First-principles data

crystal, space group, system, observed, method, remark, calculated band gap [eV]
Hg2SeTe, P3m1, "(11-20) surface, 9.1 Å film", -, DFT-PBE, -, 0.73
ZnGaAlO4, "Cm, monoclinic", -, -, HSE06@PBE, -, 3.85
bismuth trisulfide, "R-3m, rhombohedral", "two-dimensional structure, 1 layer", "bulk Bi2S3 (orthorhombic, Pnma): band gap = 1.3 eV", DFT (LDA), -, 0.96
wurtzite ZnSe, P63mc, "(11-20) surface, 6.1 Å film", "bulk ZnSe (wurtzite, P63mc): band gap = 2.83 eV (300 K)", HSE06@PBE, -, 3.16
MoTiN, "I4_1md, tetragonal", "(110) face, 5.9 Å film", -, SCAN, -, 0.00
AgTlSe, Pnma, "(010) surface, 4.6 Å film", -, PBE0@PBE, -, 2.37
AlGaO3, "R-3, rhombohedral", -, "AlGaO3 (alloy, R-3c): band gap = 6.45 eV (film, XPS energy-loss onset)", DFT-PBE, -, 4.13
Cd3SeTe2, "I-4m2, tetragonal", -, -, HSE06@PBE, -, 1.33
WMoTe4, Cm, "sheet, 4 layers", -, r2SCAN+rVV10, -, 0.97
InGaTe5, I-4, -, -, DFT-r2SCAN, -, 1.06
carbon, "Fd-3m, cubic", -, "band gap = 5.45 eV (diamond, 298 K)", GW (G0W0 from PBE), -, 5.41
Ga2InP2Sb, "P3m1, trigonal", -, -, DFT-PBEsol, -, 0.00
SnSi2GeO8, "C2, monoclinic", -, -, PW91, -, 2.97
Ta3WGe4Si4, Cm, -, -, DFT-r2SCAN, -, 0.00
VAsO5, P-1, "sheet, 1 layer", -, PBE+D3(BJ), -, 1.65
WSSe, "R3m, rhombohedral", "two-dimensional structure, 1 layer", "WSSe (R3m): optical gap = 1.77 eV (film, 1 layer, 295 K, micro-photoluminescence peak)", HSE06@PBE, -, 2.37
marshite (cuprous iodide), -, "(110) face, 10.5 Å film", bulk CuI (F-43m): band gap = 3.1 eV (approximate value), HSE03, -, 2.71
AlGa2AsSb2, "P3m1, trigonal", "(11-20) face, 6.5 Å film", -, vdW-DF-cx, -, 0.20
PtCo2Fe3, "P4/mmm, tetragonal", -, -, DFT-PBE, -, 0.00
AuO2, I41/amd, "(001) surface, 7.1 Å film", -, DFT-PBEsol, -, 0.00
AlInN2, "R-3m, rhombohedral", "(11-20) face, 7.7 Å film", "Al0.5In0.5N (alloy, wurtzite, P63mc): optical gap = 2.56 eV (film, sputtered on sapphire, degenerate n-type 10^20-10^21 cm-3, Burstein-Moss shifted)", HSEsol, "doubtful: the step to a band edge, which was taken from another method's bands, may not hold here", 0.00
chalcopyrite silver gallium diselenide, -, -, "band gap = 1.8 eV (chalcopyrite, 298 K, direct)", r2SCAN0, -, 2.13
3R-MoSe2, R3m, "sheet, 3 layers", "MoSe2 (3-layer polytype, R3m): optical gap = 1.51 eV (nanostructure, 2 layers, photoluminescence)", LDA (VWN), -, 0.88
MnVO4, Pmn21, "(100) surface, 5.7 Å film", -, WC, -, 0.42